Computed values

Compound; Space group; Case; Functional; Remark; Result; observed
Ta2WMo2; Fmmm; +3% biaxial strain parallel to (001), zero out-of-plane strain; DFT-PBEsol; -; "mean density of states in a window of roughly ±0.2 eV centred on EF 0.592 states/eV per atom; strain energy per atom 47.99 meV/atom; average in-plane stress (tensile positive) 14.85 GPa"; -
Ti; Fm-3m; -; DFT (LDA); -; "mean density of states in a window of roughly ±0.2 eV centred on EF 1.585 states/eV per atom; Fermi velocity averaged over the Fermi surface 3.773 10⁵ m/s"; -
KMnP; P4/nmm; -; PW91; not the ground state; "mean density of states in a window of roughly ±0.2 eV centred on EF 0.745 states/eV per atom; spin polarization P close to the Fermi level -44.86 %; largest atomic spin magnetic moment 1.702 Bohr magnetons"; ordered moment 3.96 μB (powder, for Mn, 12 K, neutron diffraction)
Ni3Cu3Sn2; Pm; -; WC; -; mean density of states in a window of roughly ±0.2 eV centred on EF 0.487 states/eV per atom; -
VMoN2; P3m1; biaxially strained by -1.5% in the (0001) plane; revPBE; -; mean density of states in a window of roughly ±0.2 eV centred on EF 0.380 states/eV per atom; -
FeCo7; P-6m2; +1.6% biaxial strain parallel to (0001), zero out-of-plane strain; DFT-PBEsol; -; "mean density of states in a window of roughly ±0.2 eV centred on EF 0.975 states/eV per atom; spin polarization P close to the Fermi level -64.12 %; largest atomic spin magnetic moment 2.394 Bohr magnetons; average in-plane stress (tensile positive) 8.860 GPa"; -
CuSbF4; Cmmm; pressurized to 12 GPa; DFT-PBE; doubtful; mean density of states in a window of roughly ±0.2 eV centred on EF 0.473 states/eV per atom; -
Pt2Ni2SiGe3; Pm; -; r²SCAN+rVV10; -; mean density of states in a window of roughly ±0.2 eV centred on EF 0.316 states/eV per atom; -